Computed values

magnesium iridium antimonide (Mg2Ir3Sb) (space group #164)
functional: DFT (PBEsol)
lowest optical phonon at the zone centre (negative if imaginary): 104.1 cm⁻¹
resistivity from phonons at 300 K (in the basal plane): 26.01 μΩ cm
resistivity from phonons at 300 K (along c): 18.74 μΩ cm
electron-phonon coupling constant λ: 0.332
electrons' mean free path at 300 K: 19.43 nm

SrCO3 (space group #160), -1.5% isotropic strain within the (11-20) plane
functional: hybrid DFT (HSE06)
calculated smallest direct gap: 6.547 eV
energy relative to the unstrained cell: 2.545 meV/atom
mean in-plane stress, positive in tension: -1.750 GPa

Mo-Ag-Ni compound MoAgNi2 (space group #25)
functional: DFT (PBEsol)
remark: without LO-TO splitting
highest zone-center phonon: 258 cm⁻¹

magnesium cadmium zinc selenide (MgCdZn2Se4) (space group #121)
functional: DD-RSH-CAM
calculated band gap: 2.93 eV

MgCd2O3 (space group P-3m1), +1.5% biaxial strain in the (0001) plane, other dimensions held
functional: PET-OMat-S (machine-learned potential)
energy relative to the unstrained cell: 4.862 meV/atom
mean in-plane stress, positive in tension: 4.093 GPa

gold nickel oxide (AuNiO2) (space group #194)
functional: HSE12s
density of states within about 0.2 eV of the Fermi level: 0.325 states/eV per atom
spin polarisation near the Fermi level: 63.93 %
largest spin moment on one atom: 1.655 μB

Si7C (space group #121)
functional: PET-OMAD-S (machine-learned potential)
elastic constant C44: 81.06 GPa
Poisson's ratio (Hill average): 0.247
Vickers hardness (empirical estimate): 10.07 GPa
longitudinal speed of sound in a polycrystal: 8.835 km/s
transverse speed of sound in a polycrystal: 5.122 km/s
elastic Debye temperature: 657.7 K

Ga2PSb (space group #122)
functional: hybrid DFT (HSE06)
density: 5.003 g/cm³
mean distance to the nearest neighbour: 2.451 Å
lattice constant a: 5.805 Å
lattice constant c: 11.51 Å
mean distance from P to its 4 nearest neighbours: 2.389 Å

WTi3Si2Ge2 (space group Pmmm)
functional: MACE-MPA-0 (machine-learned potential)
remark: without LO-TO splitting
highest zone-center phonon: 328 cm⁻¹

silver magnesium indium sulfide (AgMgInS3) (space group #8)
functional: DFT (r2SCAN)
mean distance from the Mg site to its 4 nearest neighbours: 2.448 Å

SrCaRu2Si2 (space group P4mm)
functional: optB88-vdW
density of states within about 0.4 eV of the Fermi level: 0.435 states/eV per atom

Ge3As4 (space group #220), constrained to the Zr3As4 lattice
functional: r2SCAN+SOC
density of states within about 0.4 eV of the Fermi level: 0.305 states/eV per atom

Sc-Co compound Sc2Co (space group #140)
functional: DFT (r2SCAN)
volume: 18.5 Å³ per atom
expt.: volume = 19.04 Å³/atom (diffraction)

Rb2CaCl2I2 (space group #139), -1% isotropic strain within the (001) plane
functional: DFT (r2SCAN)
lattice constant a: 5.325 Å
lattice constant c: 18.67 Å
density: 3.362 g/cm³
mean distance to the nearest neighbour: 3.075 Å
shortest distance from Ca to its first shell of neighbours: 2.662 Å
longest distance from Ca to its first shell of neighbours: 2.662 Å

calcium phosphide (CaP4) (space group #14)
functional: DFT (PBEsol)
remark: without LO-TO splitting
highest zone-center phonon: 476 cm⁻¹

Fe2BiSbO8 (space group Immm)
functional: r2SCAN+SOC
magnetic moment: 0.00 μB per atom

Ti6In2ON (space group #225)
functional: TASK
magnetic moment: 0.74 μB per atom

Sr2AgCu (space group R3m)
functional: MACE-MPA-0 (machine-learned potential)
formation energy: -0.16 eV per atom

indium gallium phosphide (InGa3P4) (space group #156)
functional: HSE12
calculated band gap: 2.00 eV

lanthanum lutetium silver oxide (La3LuAg4O4) (space group #107)
functional: hybrid DFT (HSE06)
remark: without LO-TO splitting
highest zone-center phonon: 561 cm⁻¹

lithium calcium phosphide (LiCaP) (space group #194)
functional: DFT (PBEsol)
bulk modulus: 53 GPa

cesium plutonium chloride (Cs2PuCl6) (space group #164)
functional: HISS
magnetic moment: 0.44 μB per atom

barium yttrium sulfide (Ba3Y2S6) (space group #139)
functional: LDA (VWN)
calculated smallest direct gap: 1.542 eV

B2 RuAl (space group #221), uniaxial [001] strain of -3.6%
functional: r2SCAN+SOC
resistivity times mean free path, ρλ (in the basal plane): 6.029 10⁻¹⁶ Ω m²
resistivity times mean free path, ρλ (along c): 5.101 10⁻¹⁶ Ω m²
energy relative to the unstrained cell: 14.74 meV/atom
uniaxial stress, positive in tension: -10.04 GPa